Calculated properties

compound	symmetry	case	observed	method	remark	result
Zr$_3$NbC$_2$N$_2$	P$\bar{6}$m2	-	-	PBEsol+DMFT	-	largest lasting moment of a d shell in the paramagnet 0.066 μB; largest instantaneous moment of a d shell 1.653 μB; mass enhancement of the quasiparticles 1.012
famatinite Cu$_3$SbS$_4$	-	-	volume = 19.55 Å³/atom (diffraction)	r2SCAN meta-GGA	-	volume 19 Å³/atom
MgZnSSe	Pmm2	at 2 GPa	-	PET-MAD-S 1.6 (machine-learned potential)	-	volume 22 Å³/atom
Li$_4$SrN$_2$	I4$_1$/amd	-	-	DFT (PBEsol)	-	elastic constant C13 25.64 GPa; elastic constant C33 123.1 GPa; elastic constant C44 22.23 GPa; Poisson's ratio (Hill average) 0.275; longitudinal speed of sound in a polycrystal 6.241 km/s; transverse speed of sound in a polycrystal 3.480 km/s
trigonal barium silicide	-	-	BaSi2 (orthorhombic, Pnma): highest zone-centre phonon = 486 cm⁻¹ (film, Raman microscopy)	SOGGA	without LO-TO splitting	highest zone-center phonon frequency 431 cm-1
Be$_3$Cd$_2$Zn$_2$Se$_7$	R3m	-	-	r2SCAN meta-GGA	-	formation energy -0.8 eV/atom
Tl$_3$SbSe$_3$	R3m	on the lattice of Tl3AsSe3	-	DFT (PBEsol)	-	mean distance to the nearest neighbour 2.784 Å; mean distance from the Sb site to its 3 nearest neighbours 2.585 Å
In$_3$PAs$_2$	Cmc2$_1$	-	-	PET-OMat-S (machine-learned potential)	without LO-TO splitting	highest zone-center phonon frequency 299 cm-1